With hybrid DFT (HSE06), we obtain for the (11-20) ZrHfCN surface (space group P3m1, #156) (4.8 Å thin film) (remark: doubtful: it includes the strain energy of another functional's geometry) an E_surf of 3.0 J m-2.

Calculations on a neutral H interstitial defect (H_i) in rhombohedral scandium fluoride (space group R-3c, #167) (32 atoms/cell) with DD-RSH-CAM yield a calculated width of the largest electronic gap close to EF of 9.422 eV, a calculated gap between the highest occupied and lowest unoccupied levels of 9.422 eV, a net spin magnetic moment per cell of 1 μB and a largest single-site spin moment (m_max) of 0.389 μB.

With DFT-PBEsol, we obtain for Sc3Sb2Te (space group C2/c, #15) an average volume per atom of 25 Å^3/atom.

Calculations on a neutral Pd-on-Cu antisite in Y4Pd3Cu (space group Pmm2) (32-atom cell) with DFT-PBEsol yield a density of states N(E) averaged over approximately EF ± 0.4 eV of 0.665 states/eV per atom.

With PET-OMat-S (machine-learned potential), we obtain for AlV4MgC2 (space group P-6m2, #187) a min. optical phonon freq. at Γ (imag. as negative) of 83.92 1/cm.

Calculations on Cu substituting for Mg (site 1 of 4) in Ca3Mg8La (space group R3m) (1 in 32) with DFT-PBEsol yield a density of states N(E) averaged over approximately EF ± 0.4 eV of 0.748 states/eV per atom.

With vdW-DF3-opt1, we obtain for the (10-11) Bi6Ca8Sr surface (space group R-3, #148) (14.8 Å thin film) (remark: doubtful: it includes the strain energy of another functional's geometry) an E_surf of 0.7 J m-2.

When BP (F-43m) is measured, the volume is 11.68 Å³/atom (diffraction). Calculations on zinc-blende BP (space group F-43m) with DFT (LDA) yield an average volume per atom of 11 Å^3/atom.

With TM, we obtain for a Si-on-Be substitution (Si_Be) in B3 beryllium selenide (1-in-27 replacement) (remark: doubtful: it includes the strain energy of another functional's geometry) an energy of substitution of 4.2 eV.

Calculations on a Hf-on-Cr substitution (Hf_Cr) in CrTa2C3 (space group P-3m1, #164) (1-in-8 replacement) with r2SCAN+rVV10 (remark: doubtful: it includes the strain energy of another functional's geometry) yield an energy of substitution of -2.1 eV.

Calculations on a neutral missing O atom (v_O) (next to 2 Ti) in PbTi2Ba3O9 (space group P-3m1, #164) (30-atom supercell, elemental reference states) with DFT (r2SCAN) yield a formation enthalpy of 1.9 eV.

With DFT (r2SCAN), we obtain for TaTe2Se2 (space group Pma2, #28) an average distance from Se to its 5 nearest neighbors of 2.880 Å.

Calculations on a S-on-N substitution (S_N) (site 1 of 4) in ordered Hf0.5Ti2.5N2O3 (space group Cm, #8) (1-in-12 replacement) with WC (remark: doubtful: it includes the strain energy of another functional's geometry) yield an energy of substitution of 1.4 eV.

Calculations on GaPtZrLi (space group F-43m, #216) with BEEF-vdW yield an electron effective mass of 1.75 m_e.

With DFT-PBEsol, we obtain for a Zr substitutional (Zr_Ti) (14-fold site) in titanium (space group P6/mmm, #191) (1-in-36 replacement) an energy of substitution of 0.3 eV.

Calculations on strontium gallate (space group Ama2, #40) with DFT (r2SCAN) yield an a-axis length of 8.590 Å, a b of 8.982 Å and a lattice parameter c of 5.317 Å.

With sX-LDA, we obtain for the (010) surface of Mg5SSe4 (space group Immm) (10.8 Å film) an electron affinity χ of 3.5 eV.

Calculations on a neutral missing Hf atom (v_Hf) (site 3 of 3) in Zr3Hf3CN3 (space group P1, #1) (30-atom supercell, elemental reference states) with DFT (r2SCAN) yield a formation enthalpy of 3.0 eV.

With DFT-PBEsol, we obtain for a Cs-on-Rb substitution (Cs_Rb) (7-fold site) in LiRb2AsO4 (space group P21, #4) (1-in-8 replacement) (remark: doubtful: it relaxed to a cell whose proportions differ from the given one's by over 8%) an energy of substitution of 0.0 eV.

With DFT-PBEsol, we obtain for the (001) surface of Ag3TeS3 (space group P21/m) (8.1 Å film) an E_surf of 0.4 J m-2.

With OFR2, we obtain for NbCl3Br (space group C2/m, #12) a calculated energy band gap of 1.1 eV.

Calculations on a sheet of MnGeS4 (space group C2/m) (2 layers) with r2SCAN+rVV10 yield a density of states N(E) averaged over approximately EF ± 0.2 eV of 0.156 states/eV per atom, a spin polarisation near the Fermi level of 29.27 % and a largest single-site spin moment (m_max) of 3.068 μB.

In the lab, PbS (Fm-3m) shows a volume of 25.91 Å³/atom (150 K, diffraction). With PET-MAD-S 1.6 (machine-learned potential), we obtain for lead sulfide (space group P63/mmc, #194) an average volume per atom of 27 Å^3/atom.

With HSE03, we obtain for the (11-20) Pt2RhRu3 surface (space group P3m1, #156) (5.4 Å thin film) a density of states N(E) averaged over approximately EF ± 0.2 eV of 1.159 states/eV per atom.